DFT results

r2SCAN gives YNi4Cd in F-43m, #216 (under biaxial strain of +1% in the (001) plane) a mean atomic volume of 14.3 Å^3/atom.

r2SCAN gives Ca4GeTeSe4 in I4/m, #87 a mean atomic volume of 26.8 Å^3/atom.

MACE-MPA-0 (machine-learned potential) predicts that LaFe2Ga in P63/mmc has a mean atomic volume of 19.5 Å^3/atom.

In the lab, unstrained BiNbO4 (P-1) shows a volume of 13.55 Å³/atom (diffraction). r2SCAN predicts that BiNbO4 in Cmc21, #36 ([010] axis strained uniaxially by +2%) has a mean atomic volume of 14.1 Å^3/atom.

GFN1-xTB (tight binding) gives Ag8Zr in I4/mmm a mean atomic volume of 19.6 Å^3/atom.

rVV10 predicts that Hf2S2SeTe in Cm, #8 (Cm-ordered, unlike-pair fraction 50%) has a mean atomic volume of 25.9 Å^3/atom.

r2SCAN gives Cd3SeTe2 in C2/c, #15 a mean atomic volume of 26.8 Å^3/atom.

vdW-DF2 predicts that CSe2 in Pa-3, #205 has a mean atomic volume of 20.4 Å^3/atom.